We ran r2SCAN+rVV10 on tetragonal Ag14Te [P4/nmm, No. 129] (remark: with most of the surface rearranged) and found that its average surface energy γ_avg of the Wulff particle is 0.85 J m-2, its largest {hkl} Wulff area fraction is 39 %, its flatness of the minimum-surface-energy crystal shape is 1.74, its Wulff shape elongation is 1, its Wulff crystal sphericity is 0.88 and its nanoparticle formation energy (size 5 nm) is 0.142 eV/atom.
When K7BaW8O24 [Pm-3m] is calculated with r²SCAN, the enthalpy of formation is -2.37 eV/atom.
We ran HSE06 on hexagonal LiSr4SbS3 [P63/mmc, No. 194] and found that its computed E_gap is 1.31 eV.
We ran r²SCAN on tetragonal Hf2MnIr [P4/mmm, No. 123] and found that its V/N is 16.5 Å3/atom.
We ran r2SCAN+rVV10 on the (100) surface of NaCa2Ir2O7 [Cmc21] and found that its E_vac − E_F is 2.78 eV.
We ran r²SCAN on monoclinic NaSrCaSiO4F [P21/c, No. 14] and found that its D_calc is 3.53 g cm⁻³, its ΔE vs. competing phases is 16 meV/atom and its E_coh is 5.64 eV/atom.
Experimentally, AgFeO2 (delafossite, R-3m) has a density of 6.39 g/cm³ (single crystal, Berman balance in toluene). We ran r²SCAN on orthorhombic silver iron oxide [Pna21, No. 33] and found that its D_calc is 5.91 g cm⁻³, its ΔE vs. competing phases is 33 meV/atom and its E_coh is 4.39 eV/atom.
When orthorhombic PbCd4Al12S21 [Fmm2, No. 42] is calculated with r²SCAN, the V/N is 23.1 Å3/atom.
When rhombohedral SrSnF6 [R-3, No. 148] is calculated with rev-vdW-DF2, the enthalpy of formation is -3.15 eV/atom.
When the (101) surface of PdIn3 [Pnma] is calculated with the study of adsorption in HSE06 (starting from r2SCAN's structures), the HSE06 ΔE_ads(H) is 0.19 eV, the ΔE_ads(CO) at the HSE06 level is -0.54 eV and the HSE06 adsorption energy of H relative to that of CO is 0.73 eV.
We ran r2SCAN+rVV10 on monoclinic Sc2CrZrGe4Se12 [C2, No. 5] (remark: the magnetic order is undecided) and found that its magnetic moment is 0.00 Bohr magnetons per atom.
We ran r2SCAN+rVV10 on Cd6GeTe8 [P-42m] and found that its V/N is 34.4 Å3/atom.
We ran r2SCAN+rVV10 on orthorhombic NiPt2AgAu [Cmmm, No. 65] and found that its maximum atomic magnetic moment μ_max is 1.10 Bohr magnetons, its magnetization is 0.00 T, its absolute value of the spin polarization at E_F is 0.00 % and its energy advantage of parallel spin alignment over the best alternative arrangement is -7 meV per magnetic atom.
We ran r²SCAN on the (110) monoclinic Sn5O6 surface [P21/c, No. 14] and found that its surface energy per unit area is 0.51 J m-2.
When a neutral Ag vacancy defect (VAg) in orthorhombic Na4CuAgSb2 [Pmma, No. 51] is calculated with r2SCAN+rVV10, the change in total supercell magnetisation on introducing a vacancy is 0.98 Bohr magnetons.
We ran r²SCAN on the (01-12) rhombohedral MgCu3 surface [R-3m, No. 166] and found that its surface energy per unit area is 1.43 J m-2.
When the (0001) trigonal Ni3Ge5Si surface [P3m1, No. 156] is calculated with RPBE, the CO adsorption energy (RPBE) is -0.39 eV.
Experiment gives Ta0.2W0.8 (alloy, Im-3m) a Young's modulus of 321 GPa (polycrystal, powder metallurgy, read from smoothed curve). When tetragonal TaW4 [I4/m, No. 87] is calculated with r²SCAN, the shear modulus of elasticity is 136 GPa and the Young's modulus E is 354 GPa.
We ran HSE06 on monoclinic Hf2SnO5 [P21/c, No. 14] and found that its computed minimum vertical gap between the valence and conduction bands is 3.33 eV and its computed band gap including spin-orbit coupling is 3.33 eV.
When orthorhombic Pd3Cu21Ag2Au10 [Pmmm, No. 47] is calculated with r²SCAN, the shear modulus of elasticity is 50 GPa and the Young's modulus E is 136 GPa.
Experimentally, BaCaSiO4 (P63mc) has a volume of 13.17 Å³/atom (diffraction). We ran r²SCAN on orthorhombic BaCaSiO4 [Pnma, No. 62] and found that its V/N is 14.7 Å3/atom.
When orthorhombic B5C2N5 [Pmma, No. 51] is calculated with r²SCAN, the D_calc is 2.16 g cm⁻³, the ΔE vs. competing phases is 62 meV/atom and the E_coh is 6.93 eV/atom.
Measurements on InGaO3 (C2/m) find a band gap of 3.3 eV (β-Ga2O3 type, approximate). We ran HSE06 on monoclinic InGaO3 and found that its computed minimum vertical gap between the valence and conduction bands is 3.49 eV.
We ran r²SCAN on rhombohedral Rb6OCl4 [R-3c, No. 167] and found that its enthalpy of formation is -1.92 eV/atom.